Calculated properties

| formula | space group | method | remark | result |
|---|---|---|---|---|
| rhombohedral yttrium oxyfluoride | R-3m, no. 166 | PBEsol ΔSCF, scaled to measurement | - | predicted lowest Ce³⁺ 4f → 5d excitation energy 3.44 eV |
| Ca2SnSrTe4 | Fmm2, no. 42 | DFT (r2SCAN) | - | energy relative to competing phases 26 meV per atom |
| Cl3RbSr | Pnma, no. 62 | an estimate of Eu²⁺'s light (r2SCAN+U ΔSCF and a learned potential's force constants) | - | predicted Stokes shift ΔS for Eu²⁺ 0.16 eV; estimated Eu²⁺ emission bandwidth at 300 K 156 meV |
| βII-lithium iron silicate | - | r2SCAN+U | - | bulk modulus B 98 GPa |
| AlHg2NaTe4 | I-42m, no. 121 | r2SCAN+rVV10 | - | volume per atom 34 Å^3/atom |
| rubidium tungstate (Rb2WO4) | C2/m, no. 12 | DFT (r2SCAN) | - | E_f -2.4 eV per atom |
| AsCsSc2Te3Zr | R3m, no. 160 | DFT (r2SCAN) | - | modulus of rigidity 28 GPa; Young modulus 71 GPa |
| O4OsSb | C2/c, no. 15 | DFT (r2SCAN) | - | E_f -1.2 eV per atom |
| F6TiTl2 | R-3m, no. 166 | DFT (r2SCAN) | - | calculated minimum vertical gap between the valence and conduction bands 4.29 eV |
| Ni5O19Sr10 | Immm, no. 71 | DFT (r2SCAN) | - | bulk modulus B 122 GPa |
| K3VO4 | P213 | r2SCAN+U | - | E_f -2.3 eV per atom |
| AlLaN4Pr2(010) slab | Ima2, no. 46 | r2SCAN+rVV10 | 4f levels left out | ionization potential 3.7 eV |